Compound, Symmetry, System, lab value, Theory, Remark, Result
Pd5Cu2Sb, Fmmm, "Pb substituting for Sb, 1 in 4", -, r²SCAN, -, lattice constant a 9.284 Å; lattice constant b 9.275 Å; lattice constant c 11.29 Å; mean distance from the doped site to its 10 nearest neighbours 2.792 Å; change in volume per atom 0.686 %
MnCs3H5, I4/mcm, "cesium-site potassium (K_Cs) (8-fold site), 1 in 12", -, HSE06, -, lattice constant a 8.323 Å; lattice constant c 12.60 Å; mean distance from the doped site to its 8 nearest neighbours 3.075 Å; change in volume per atom -2.044 %
Al3Pd5, Pbam, "palladium-site platinum (Pt_Pd) (next to 5 Al and 7 Pd), 1 in 20", -, r²SCAN, -, lattice constant a 5.380 Å; lattice constant b 10.54 Å; lattice constant c 4.038 Å; mean distance from the doped site to its 12 nearest neighbours 2.751 Å; change in volume per atom 0.104 %
monocalcium aluminate, P21/m, "calcium-site molybdenum (Mo_Ca), 1 in 4", -, HSE06, -, lattice constant a 5.552 Å; lattice constant b 3.767 Å; lattice constant c 7.097 Å; change in volume per atom 0.857 %
Co7Pd4Ni5, Pmm2, "Fe substituting for Ni (next to 2 Co, 8 Ni and 2 Pd), 20% Fe", -, GGA-PBEsol, -, lattice constant a 2.568 Å; lattice constant b 4.121 Å; lattice constant c 17.60 Å; mean distance from the doped site to its 12 nearest neighbours 2.520 Å; change in volume per atom 0.381 %
InTeH, P1, "Cd substituting for In (site 2 of 2), 1 in 8", -, r2SCAN+D3(BJ), -, lattice constant a 4.386 Å; lattice constant b 4.392 Å; lattice constant c 10.39 Å; mean distance from the doped site to its 4 nearest neighbours 2.808 Å; change in volume per atom -3.460 %
Hf3Zr2Nb2N7, R3m, "Bi substituting for Nb (site 2 of 2), 16.7% Bi", -, r²SCAN, -, lattice constant a 3.200 Å; lattice constant c 55.93 Å; mean distance from the doped site to its 6 nearest neighbours 2.476 Å; change in volume per atom 2.925 %
Al7Ag2Ca3, R-3m, "silver-site palladium (Pd_Ag), 1 in 8", -, r²SCAN, -, lattice constant a 5.597 Å; lattice constant c 26.65 Å; mean distance from the doped site to its 6 nearest neighbours 2.653 Å; change in volume per atom -0.423 %
Zr2La2GeO9, C2/m, "oxygen-site nitrogen (N_O) (site 3 of 7), 1 in 18", -, HSE06, -, lattice constant a 17.56 Å; lattice constant b 6.159 Å; lattice constant c 7.898 Å; mean distance from the doped site to its nearest neighbour 1.816 Å; change in volume per atom 0.768 %
In, I4/mmm, "Pt substituting for In, 1 in 32", -, GGA-PBEsol, "doubtful: the k-mesh, or the interpolation on it, may be too coarse", lattice constant a 3.158 Å; lattice constant c 5.068 Å
CuYTe2, P2/m, -, -, r²SCAN, -, lattice constant a 6.909 Å; lattice constant b 4.332 Å; lattice constant c 7.499 Å
Ni3CoSi8, Fmmm, -, -, r²SCAN, -, lattice constant a 7.554 Å; lattice constant b 7.561 Å; lattice constant c 10.70 Å
CaTi3Bi4, Fmmm, "V substituting for Ti (site 2 of 2), 1 in 12", -, r²SCAN, -, lattice constant a 5.918 Å; lattice constant b 10.37 Å; lattice constant c 25.25 Å; mean distance from the doped site to its 10 nearest neighbours 2.941 Å; change in volume per atom -0.659 %
In4CuPd, I422, -, -, r²SCAN, -, lattice constant a 6.646 Å; lattice constant c 5.405 Å
ordered In0.25Ga0.25Al0.5Sb, I-4, "indium-site tin (Sn_In), 1 in 5", -, r²SCAN, -, lattice constant a 6.276 Å; lattice constant c 12.56 Å; mean distance from the doped site to its 4 nearest neighbours 2.850 Å; change in volume per atom 1.060 %
Ta3Nb5C6Si2, P3m1, "W substituting for Ta (site 3 of 3), 11.1% W", -, r²SCAN, -, lattice constant a 3.181 Å; lattice constant c 22.79 Å; mean distance from the doped site to its 3 nearest neighbours 2.139 Å; change in volume per atom -0.269 %
BiCu2AgSe4, Fmm2, -, -, r²SCAN, -, lattice constant a 8.248 Å; lattice constant b 8.239 Å; lattice constant c 11.75 Å; density 6.321 g/cm³; mean distance to the nearest neighbour 2.469 Å; mean distance from Bi to its 4 nearest neighbours 2.742 Å
Ca4As2BrI, R-3m, -, -, HSE06, -, lattice constant a 4.362 Å; lattice constant c 43.66 Å; density 3.578 g/cm³; mean distance to the nearest neighbour 3.014 Å; mean distance from Br to its 6 nearest neighbours 3.260 Å
Ta4Ca4SO13, Pmm2, middle pair, -, HSE06, -, lattice constant a 7.392 Å; lattice constant b 7.656 Å; lattice constant c 10.51 Å; shortest distance between the two S atoms 3.704 Å
In5PdCa, P4/mmm, -, -, r²SCAN, -, lattice constant a 4.704 Å; lattice constant c 7.527 Å
Cd3Mg3Se4Te2, P3m1, "tellurium-site antimony (Sb_Te) (next to 4 Cd), 1 in 8", -, r²SCAN, -, lattice constant a 4.366 Å; lattice constant c 21.59 Å; mean distance from the doped site to its 4 nearest neighbours 2.757 Å; change in volume per atom -0.220 %
CrV3Zr2, R-3m, "zirconium-site tantalum (Ta_Zr), 1 in 8", -, r²SCAN, -, lattice constant a 5.303 Å; lattice constant c 11.76 Å; mean distance from the doped site to its 16 nearest neighbours 3.011 Å; change in volume per atom -1.179 %
Pt2ZrSi2, Fmmm, -, -, r²SCAN, "doubtful: the cells may differ in a second way, such as a distortion that only some of them made, so their differences needn't come from the stated change", lattice constant a 5.522 Å; lattice constant b 5.807 Å; lattice constant c 10.04 Å
germanium(IV) sulfide, P42/nmc, -, "a = 3.469, c = 10.975 Å (powder, Rietveld refinement)", rVV10, -, lattice constant a 3.542 Å; lattice constant c 10.87 Å